How well do first-principles methods describe CdB2H8 (P42nm)?

Lattice constant c: calculated: r²SCAN 5.77 Å | lab: 6.33 Å (powder X-ray diffraction)
Lattice constant a: calculated: r²SCAN 6.008 Å | lab: 5.64 Å (powder X-ray diffraction)